When hexagonal manganese monogermanide (space group P6/mmm) (ferromagnetic (0001) sheets with alternating magnetization) is calculated with hybrid DFT (HSE06), the net magnetic moment μ is 0.00 μB/atom. As measured, MnGe (cubic B20 (FeSi type), P213) has a saturation moment per atom of 1 μB (ceramic, high-field magnetisation).
When C16H30Si2 (space group P-1) (at 2 GPa) is calculated with r2SCAN+D3(BJ) (remark: doubtful: two programs disagree under rVV10), the direction-averaged hole mass m_h (harmonic mean) is 2.556 m₀.
When cubic CdBa₂SeO₆ (space group Fm3̄m) is calculated with DFT-PBEsol, the Hill-averaged shear modulus G_H is 64.51 GPa, the aggregate Young's modulus Y (VRH) is 165.6 GPa, the second-order elastic constant C11 is 210.3 GPa, the second-order elastic constant C12 is 86.52 GPa, the second-order elastic constant C44 is 66.30 GPa and the Voigt-Reuss-Hill Poisson ratio ν_VRH is 0.284.
We ran GW (G0W0 from r2SCAN) on orthorhombic Al₃N₂P (space group Cmc2₁) and found that its computed smallest valence-to-conduction band gap at the same k-point is 3.984 eV.
When orthorhombic In₂Ce₂La (space group Imm2) is calculated with DFT-PBEsol, the lattice constant a is 4.668 Å, the length of lattice vector b is 7.374 Å, the lattice constant c is 8.304 Å, the D_calc is 7.538 g/cm3, the ⟨d_NN⟩ is 2.944 Å and the shortest La–neighbor distance in the first coordination shell is 3.194 Å.
When orthorhombic sulfurous anhydride (space group Aea2) (+1.6% uniaxial strain parallel to [100]) is calculated with r2SCAN+D3(BJ), the median energy of optical excitations is 9.460 eV, the E(ε) − E(0) is 0.056 meV/atom and the stress along the uniaxial loading direction (positive for tension) is 0.262 GPa.
We ran DFT-PBEsol on rhombohedral Cd₃Hg₂Te₅ (space group R3m) (+1% (112̄0) biaxial strain) and found that its V/N is 34.8 Å3/atom.
We ran DFT-PBEsol on trigonal ZnCr₈Nb₃ (space group P3m1) and found that its D_calc is 7.976 g/cm3, its ⟨d_NN⟩ is 2.519 Å, its lattice constant a is 4.827 Å, its lattice constant c is 7.841 Å and its average distance from the Cr site to its first coordination shell is 2.606 Å.
When monoclinic TaZr₂Te₆ (space group C2/m) is calculated with DFT (LDA), the N(E) within ~0.2 eV of E_F is 0.480 states/eV per atom.
We ran DFT-PBEsol on RuFeCoGa (space group F-43m) and found that its V/N is 12.2 Å3/atom.
We ran N12 on cubic CdRh₇ (space group Fm3̄m) and found that its bulk modulus is 236 GPa.
When Zr2Ti5C3N4 (space group R3m) (+2.4% biaxial strain in the (0001) plane) is calculated with DFT (r2SCAN), the out-of-plane strain normal to (0001) is -1.373 %.